Computed values

Q: What does G₀W₀@r2SCAN give for AlHg₃OF₇ (P3m1)?
A: The lowest direct QP gap from one-shot GW starting from r2SCAN is 4.11 eV and the energy difference between the lowest direct and fundamental quasiparticle gaps (G₀W₀, r²SCAN starting point) is 0.25 eV.

Task: estimate the G₀W₀@r2SCAN result for cubic BaSnO3 (Pm-3m).
Answer: lowest direct QP gap from one-shot GW starting from r2SCAN 3.43 eV and energy difference between the lowest direct and fundamental quasiparticle gaps (G₀W₀, r²SCAN starting point) 0.46 eV
As measured, BaSnO3 (Pm-3m) has a smallest direct gap of 3.1 eV (cubic perovskite, single crystal, optical transmission).